Calculated properties

In experiments on SrSe (Fm-3m), the electron affinity is 1.77 eV (temperature dependence of conductivity and thermionic emission). With LDA, we obtain for rock salt SrSe (110) (thickness t = 19.7 Å) an EA of 2.7 eV.
With GGA-PBEsol, we obtain for CsLuS₂ (11-20) (space group #166) (thickness t = 8.1 Å) an ionization potential (IP) of 4.0 eV.
With PBE+D3, we obtain for a sheet of Bi₃SbSe₃Te₃ (space group #6) (2 layers thick) (remark: doubtful) an ionization potential (IP) of 5.5 eV.
With r²SCAN, we obtain for the point defect N_O in tetragonal HfO₂ (25% N-doped, under +1% (001) epitaxial strain) a cell spin magnetic moment of 1 μB and a largest local spin magnetic moment μ_spin of 0.665 μB.
Calculations on a neutral Sb-on-S antisite in a sheet of GeSb2STe3 (28-atom cell) with HSE yield a largest local spin magnetic moment μ_spin of 0.115 μB.
Calculations on a (110) film of PtAl (t ≈ 13 Å, outermost Al atoms replaced with Ge) with PBE+rVV10L yield an E_vac − E_F of 4.6 eV.
With GGA-PBEsol, we obtain for TiWO4 (space group P-421m) an electronic density of states near the Fermi level (within about 0.4 eV) of 0.505 states/eV per atom.
Calculations on a sheet of C (space group R-3m) (2 layers) with rev-vdW-DF2 yield an average nearest-neighbor distance ⟨d_NN⟩ of 1.423 angstrom, a distance between the outermost atomic planes of 3.578 angstrom and a mean layer spacing of 3.578 angstrom.
As measured, undoped Zn2SiO4 (willemite, R-3) has a band gap of 5.4 eV. With HSE, we obtain for Sb substituting for Si in Zn2SiO4 (space group I-42d) (1 in 4) (remark: doubtful: the moment doesn't fit the electron count, so bands are partly filled on this k-mesh) a calculated widest band gap in the vicinity of the Fermi level of 2.587 eV, a calculated highest occupied to lowest unoccupied eigenvalue gap of 0.000 eV, a cell spin magnetic moment of 0.750 μB and a largest local spin magnetic moment μ_spin of 0.128 μB.
Calculations on zinc blende AlP (110) (space group #216) (thickness t = 9.7 Å) with GGA-PBE yield an EA of 4.7 eV.
With GGA-PBE, we obtain for TaNb₂N₅ (space group #36) a calculated band gap of 0.9 eV.
With GGA-PBE, we obtain for the (11-20) surface of Zn2STe (space group R3m) (8.2 Å film) an ionization potential (IP) of 5.5 eV.